crystal & space group & system & theory & remark & result & measured \\
\hline
GaAgGeSe$_4$ & I$\bar{4}$ & - & PBEsol & - & lattice constant a 5.681 Å; lattice constant c 10.59 Å; density 5.498 g/cm³; mean distance to the nearest neighbour 2.429 Å & GaAgGeSe4 (tetragonal, I-42d): density = 5.389 g/cm³ (calculated from X-ray cell) \\
GaMnV & I4mm & - & WC & doubtful: it includes the strain energy of another functional's geometry & energy of formation -0.24 eV per atom & - \\
AlRuTi & Amm2 & - & r2SCAN & - & longest distance from Ti to its first shell of neighbours 3.134 Å & - \\
Ti8AgPdZn2 & I4/mmm & -1% uniaxial strain along [001] & PBEsol & - & volume 15.9 Å³ per atom & - \\
VSnS$_2$Se$_2$ & P$\bar{3}$m1 & - & r²SCAN+rVV10 & - & net moment 0.17 μB per atom & - \\
Na2PtC6N6 & P-31m & +1.5% biaxial strain in the (0001) plane & LDA & - & calculated smallest direct gap 5.704 eV & - \\
Pd$_7$Ta & I4/mmm & - & HSE06 & doubtful: it includes the strain energy of another functional's geometry & energy of formation -0.43 eV per atom & - \\
B8 aluminium arsenide & - & +1% biaxial strain in the (0001) plane & r²SCAN+D3(BJ) & - & volume 18.0 Å³ per atom & unstrained AlAs (F-43m): volume = 22.67 Å³/atom (diffraction) \\
Al$_2$B$_2$P$_3$As & P3m1 & - & LDA & - & density of states within about 0.2 eV of the Fermi level 0.086 states/eV per atom & - \\
Heusler FeCo$_2$Si & - & - & HSEsol & - & density of states within about 0.2 eV of the Fermi level 0.113 states/eV per atom; spin polarisation near the Fermi level 100 %; shear modulus (Hill average) 137.0 GPa; Young's modulus (Hill average) 345.1 GPa; elastic constant C11 371.5 GPa; elastic constant C12 172.8 GPa & - \\
HfCo2Al & P4/mmm & - & AM05+SOC & - & density of states within about 0.4 eV of the Fermi level 0.715 states/eV per atom; largest spin moment on one atom 0.001 μB & - \\
InTlHf$_2$Sc$_4$ & P4/mmm & -0.75% biaxial strain in the (001) plane & PET-OMAD-S (machine-learned potential) & - & volume 22.1 Å³ per atom & - \\
C16H10HgN4O2 & P-1 & at 1 GPa & PET-OMat-S+D3(BJ) (machine-learned potential) & - & volume 9.7 Å³ per atom & C16H10HgN4O2 (P-1) at ambient pressure: volume = 10.44 Å³/atom (85 K, diffraction) \\
rock salt cadmium(II) oxide & - & - & rev-vdW-DF2 & - & volume 13.3 Å³ per atom & volume = 12.94 Å³/atom (diffraction) \\
GaCu$_2$Sc$_2$ & P4/mbm & +1.2% uniaxial strain along [110] & r2SCAN & - & lattice constant a 6.934 Å; lattice constant c 3.518 Å; density 5.630 g/cm³; mean distance to the nearest neighbour 2.587 Å; shortest distance from Ga to its first shell of neighbours 2.728 Å; longest distance from Ga to its first shell of neighbours 2.751 Å & - \\
TiNiSi-type CoMnSi & - & - & AM05+SOC & - & net moment 1.09 μB per atom & - \\
LaMn2 & Fd-3m & - & HISS & not the ground state & net moment 3.10 μB per atom & - \\
Ca2Ni2O5 & P4/mmm & +3.6% biaxial strain in the (110) plane, other dimensions held & PBEsol+DMFT & - & calculated band gap 0.00 eV & - \\
B$_2$AsBi & R3m & - & r2SCAN & - & calculated band gap 0.26 eV & - \\
RuLa$_2$LiO$_6$ & P2$_1$/c & -2% uniaxial strain along [100] & r2SCAN & - & lattice constant a 5.434 Å; lattice constant b 5.706 Å; lattice constant c 9.554 Å; density 6.554 g/cm³; mean distance to the nearest neighbour 2.055 Å; shortest distance from Ru to its first shell of neighbours 1.950 Å & RuLa2LiO6 (P21/c): a = 5.556, b = 5.598 Å (powder, 300 K, neutron diffraction, on the paper's own axes) \\
C10Br8N2 & P21/c & at 1 GPa & rVV10 & - & volume 19.0 Å³ per atom & - \\
Sb2AsTe & C2/m & +3% shear strain between [010] and [100] & PBEsol & - & calculated band gap 0.00 eV & - \\
ordered SrZr$_{0.5}$Ti$_{0.5}$O$_3$ & Fm$\bar{3}$m & - & r2SCAN & - & density 5.228 g/cm³; mean distance to the nearest neighbour 2.143 Å; lattice constant a 8.049 Å; mean distance from the Ti site to its 6 nearest neighbours 1.953 Å & - \\
hollandite titania & - & - & HLE16 & - & calculated smallest direct gap 2.503 eV & TiO2 (anatase, I41/amd): smallest direct gap = 3.5 eV \\
Hf$_4$CO & Imma & - & r2SCAN & - & volume 15.7 Å³ per atom & - \\
MnCu4S5 & I-4 & +2% biaxial strain in the (001) plane, other dimensions held & MACE-MPA-0 (machine-learned potential) & - & energy relative to the unstrained cell 6.396 meV/atom; mean in-plane stress, positive in tension 2.746 GPa & - \\
Si$_8$Ge$_3$C$_3$Sn$_2$ & Pm & at 3 GPa & LDA & - & density of states within about 0.4 eV of the Fermi level 0.122 states/eV per atom & - \\
NiAg5In4 & C2/m & +1.2% biaxial strain in the (001) plane & HSE06 & doubtful & energy relative to the unstrained cell 1.567 meV/atom & - \\
FeRe$_3$ & P6$_3$/mmc & - & HSE06 & - & calculated band gap 0.00 eV & - \\
Mo$_4$NbTi$_3$ & P4/mmm & - & PET-OMat-S (machine-learned potential) & without LO-TO splitting & top optical phonon 263 cm⁻¹ & - \\
C3H3IN2O3 & P21/m & - & HSE06+D3(BJ) & - & calculated smallest direct gap 3.857 eV & - \\
MgCa$_4$Te$_5$ & R$\bar{3}$m & at 1.5 GPa & r2SCAN & - & hole mass (harmonic mean over directions) 0.382 m_e & - \\